Calculations on Co$_{2}$Si (#225) (on the lattice of Ir2Si) with PBEsol yield a net spin moment of 0.43 Bohr magnetons per atom. With LAK, we obtain for HfVF6 (Fm-3m) a net spin moment of 0.38 Bohr magnetons per atom. As measured, Ni3Al (Pm-3m) has a saturation moment per atom of 0.0563 μB (magnetization measurement). With OFR2, we obtain for gamma′-Ni$_{3}$Al (#221) a net spin moment of 0.19 Bohr magnetons per atom. When Lu2V2O7 (Fd-3m) is measured, the saturation moment per atom is 0.169 μB (pyrochlore, 4.2 K). With PBEsol, we obtain for pyrochlore Lu$_{2}$V$_{2}$O$_{7}$ (#227) a net spin moment of 0.18 Bohr magnetons per atom. Calculations on CoPt$_{8}$ (#139) (-0.75% biaxial strain in the (001) plane) with HSE03 yield a net spin moment of 0.50 Bohr magnetons per atom. Calculations on L10 MnPd (#123) (-1.5% uniaxial strain along [110]) with PBEsol yield a net spin moment of 0.00 Bohr magnetons per atom. Calculations on Sr$_{2}$CrNbO$_{6}$ (#12) with PBEsol (remark: not the ground state) yield a net spin moment of 0.30 Bohr magnetons per atom. Calculations on V$_{3}$In (#223) (on the lattice of Ta3In) with PBEsol yield a net spin moment of 0.47 Bohr magnetons per atom. Calculations on Ta2Ti3C2N3 (P3m1) with HSE06 yield a net spin moment of 0.19 Bohr magnetons per atom. Experiment gives unstrained Ni3Fe (Cu3Au type, Pm-3m) a saturation moment per atom of 1.2 μB (ordered, approximate). With r2SCAN+rVV10, we obtain for awaruite (Ni$_{3}$Fe) (-1% uniaxial strain along [110]) a net spin moment of 1.32 Bohr magnetons per atom. With HSE06, we obtain for Mn$_{3}$Co$_{4}$Ru$_{2}$Bi$_{3}$ (#44) a net spin moment of 1.58 Bohr magnetons per atom. Calculations on Li$_{2}$CrOBr$_{5}$ (#8) with HSE06 yield a net spin moment of 0.11 Bohr magnetons per atom. Calculations on MnNi$_{3}$Ga$_{2}$ (#164) with PBEsol+SOC yield a net spin moment of 0.65 Bohr magnetons per atom. With PBEsol, we obtain for SrTbZn$_{2}$Ga$_{2}$ (#164) a net spin moment of 0.98 Bohr magnetons per atom. With HSE06, we obtain for NaFeO$_{6}$I (#149) a net spin moment of 0.22 Bohr magnetons per atom. Calculations on TiSTe (#187) with HSE06 yield a net spin moment of 0.02 Bohr magnetons per atom. Calculations on Nb$_{2}$Rh$_{2}$BiSb (#115) with r2SCAN-L yield a net spin moment of 0.00 Bohr magnetons per atom. Calculations on hexagonal CsVCl$_{3}$ with PBE0 (remark: not the ground state) yield a net spin moment of 0.60 Bohr magnetons per atom. Calculations on Pb$_{3}$FeNb$_{2}$O$_{9}$ (#164) (on the lattice of Ba3FeNb2O9) with PBEsol yield a net spin moment of 0.27 Bohr magnetons per atom. With TASK, we obtain for CuSiO$_{3}$ (#51) (remark: not the ground state) a net spin moment of 0.20 Bohr magnetons per atom. Calculations on In$_{2}$MnZnF$_{6}$ (#225) (-2% biaxial strain in the (110) plane) with HSE06 yield a net spin moment of 0.50 Bohr magnetons per atom. With PBEsol, we obtain for SrCu3O4 (P4/mmm) a net spin moment of 0.08 Bohr magnetons per atom. Calculations on Ni4N (Pm-3m) (-1.2% biaxial strain in the (001) plane) with MS-B86bl (remark: doubtful: the cells may be in different spin or electronic states, so their differences needn't come from the stated change) yield a net spin moment of 0.24 Bohr magnetons per atom. Calculations on NiSiP (F-43m) (on the lattice of NiAlP) with PBEsol yield a net spin moment of 0.00 Bohr magnetons per atom. With PBEsol+SOC, we obtain for Fe$_{2}$Si (#164) (+1% biaxial strain in the (0001) plane) a net spin moment of 0.67 Bohr magnetons per atom. In experiments on unstrained Mn2CoAl (F-43m), the saturation moment per atom is 0.4875 μB (polycrystal, 5 K, SQUID). With HLE17, we obtain for Mn$_{2}$CoAl (#216) (+1% uniaxial strain along [001]) a net spin moment of 2.06 Bohr magnetons per atom. With TASK, we obtain for CdNiC$_{2}$O$_{6}$ (#148) (+1% biaxial strain in the (0001) plane) a net spin moment of 0.20 Bohr magnetons per atom. With mTASK, we obtain for TiVMoSnS$_{8}$ (#10) a net spin moment of 0.25 Bohr magnetons per atom. Calculations on MoVSe2Te2 (P3m1) with LDA yield a net spin moment of 0.13 Bohr magnetons per atom. Calculations on CoNi$_{2}$ (#139) (+1% biaxial strain in the (001) plane) with r2SCAN yield a net spin moment of 1.09 Bohr magnetons per atom. Calculations on Sc$_{3}$MnPb$_{2}$ (#164) with PBEsol yield a net spin moment of 0.36 Bohr magnetons per atom. With HISS, we obtain for ZnFeSb (#129) (on the lattice of CuFeSb) a net spin moment of 1.01 Bohr magnetons per atom.